Calculated properties

Compound & Space group & measured & Functional & Enthalpy of formation [eV atom⁻¹] \\
\hline
SnSbO4 & Cmmm & - & r2SCAN+rVV10 & -1.6 \\
tetragonal Cs3HfIBr6 & P4/mbm & - & r2SCAN+rVV10 & -1.9 \\
trigonal calcium yttrium oxide (Ca9Y2O12) & P-3m1 & - & HSE06 & -3.1 \\
monoclinic intermetallic ScCo7Ga16 & C2/m & - & r2SCAN & -0.2 \\
2H-MoTe2 & P63/mmc & MoTe2 (P21/m): formation enthalpy -84 kJ/mol (powder, 298.15 K, quoted from O'Hare and Hope) & r2SCAN+D4 & -0.3 \\
tetragonal barium lutetium gallium oxide (Ba2LuGa3O8) & P4/mmm & - & r2SCAN+rVV10 & -2.7 \\
cubic titanium copper oxide (Ti4Cu2O) & Fd-3m & - & r2SCAN & -1.0 \\
tetragonal ordered Ga0.5Al0.5Sb & P-4m2 & - & r2SCAN+rVV10 & -0.2 \\
AgAsS2 & R-3 & - & r2SCAN+rVV10 & -0.1 \\
Gd3AuO6 & P-1 & - & r2SCAN & -2.9 \\
AgBi4Te3 & R-3m & - & r2SCAN+D4 & -0.1 \\
chalcopyrite MgSiAs2 & - & - & r2SCAN & -0.4 \\
Sr2PdSe & R-3m & - & r2SCANh & -1.4 \\
monoclinic Mg12Cd5GaSe6S12 & Cm & - & HSEsol & -1.2 \\
orthorhombic rhodium tantalum oxide (RhTaO4) & Pnc2 & - & r2SCAN & -2.2 \\
Sc3Hf11C13 & R-3m & - & PBEsol & -0.9 \\
cubic Mg3B2N4 & I213 & - & HSE06 & -0.9 \\
KSiAsTe & P21/c & - & r2SCAN & -0.5 \\
monoclinic Sn3O2F2 & P21/c & - & r2SCAN+rVV10 & -1.8 \\
monoclinic magnesium indium tin telluride (Mg4In4SnTe12) & C2 & - & r2SCAN+rVV10 & -0.6 \\
orthorhombic Cd31TcTe24Se8 & Cmm2 & - & r2SCAN+rVV10 & -0.5 \\
tetragonal beryllium tungsten nitride (Be3WN4) & I-42m & - & r2SCAN & -1.0 \\
triclinic GdGe39SbTe8Se31 & P1 & - & r2SCAN & -0.2 \\
monoclinic cesium copper hafnium sulfide (CsCuHfS3) & P21/m & - & r2SCAN & -1.5 \\